First-principles data

| Formula | Space group | Method | Remark | Result | experimental value |
|---|---|---|---|---|---|
| orthorhombic NaMgF3 | Pnma | r²SCAN0 | - | ΔH_f -3.59 eV atom⁻¹ | formation enthalpy -1716 kJ/mol (298 K) |
| rock-salt BaO | Fm-3m | BLYP | - | TO phonon frequency at Γ 77.5 cm^-1 | zone-centre TO phonon 155 cm⁻¹ (rocksalt) |
| K2Si4O9 | P63/m | RPBE | - | ΔH_f -2.43 eV atom⁻¹ | K2Si4O9 (β): formation enthalpy -4330.4 kJ/mol (298 K) |
| monteponite (CdO) | - | rev-vdW-DF2 | the same as without the splitting, since it is a metal in rev-vdW-DF2 | highest Γ phonon frequency (with NAC) 250 cm^-1 | zone-centre LO phonon 527 cm⁻¹ (cubic) |
| delafossite CuCrO2 | - | r²SCAN+U | the highest polar mode's | TO phonon frequency at Γ 690 cm^-1 | - |
| orthorhombic SbO2 | Pna21 | LAK | - | cell length a 5.519 angstrom; unit-cell parameter b 4.890 angstrom; cell parameter along the c axis 11.968 angstrom | a = 5.434, b = 4.809, c = 11.779 Å (diffraction, on the paper's own axes) |
| hexagonal Nb4AlC3 | P63/mmc | PBEsol | - | ΔH_f -0.64 eV atom⁻¹ | - |
| alpha-WB | I41/amd | PBE0 | - | cell length a 3.122 angstrom; cell parameter along the c axis 16.863 angstrom | a = 3.115, c = 16.93 Å (α, MoB type) |